Simulation summary

## B3 Li1 S5 (P1)
GGA-PBEsol results
mean electron effective mass: 1.19 electron masses

## Au1 Rh7 (Fm-3m), +2.4% [110] uniaxial strain, lateral dimensions fixed
r²SCAN results
density of states within about 0.2 eV of the Fermi level: 1.655 states/eV per atom
uniaxial stress, positive in tension: 9.256 GPa

## LaIr2Sn2 (I4/mmm), on the lattice of LaIr2Ga2
HSE results
density of states within about 0.2 eV of the Fermi level: 0.345 states/eV per atom
shear modulus (Hill average): 81.45 GPa
Young's modulus (Hill average): 220.8 GPa
elastic constant C11: 324.7 GPa
elastic constant C12: 185.3 GPa
elastic constant C13: 222.5 GPa

## ZrTaTi2V2Ru2 (P-4m2)
GGA-PBEsol results
volume: 15.3 Å³ per atom

## Al1 La1 O3 (P21/m)
MACE-MPA-0 (machine-learned potential) results
bulk modulus: 114 GPa
experimental value: Al1 La1 O3 (R-3c): bulk modulus = 190 GPa

## Ag2 Be1 Ge1 Se4 (Ama2)
MACE-MPA-0 (machine-learned potential) results
volume: 24.2 Å³ per atom

## Ge2 Pd1 Pt1 V2 (Pmc21)
MACE-MPA-0 (machine-learned potential) results
remark: not the ground state
volume: 14.9 Å³ per atom

## B1 In3 N2 P2 (P3m1)
PET-OMAD-S (machine-learned potential) results
volume: 16.8 Å³ per atom